Q: What does HSE06+D3 give for orthorhombic SrSn2Se4 (Fdd2) (remark: it relaxed far from the starting structure)?
A: The atomic volume is 28.1 Å³/atom.
As measured, it has a volume of 28.99 Å³/atom (293 K, diffraction).

Task: estimate the BLYP result for full-Heusler Ni2MnSn.
Answer: m_spin(Ni) 0.23 μ_B and m_spin(Mn) 3.58 μ_B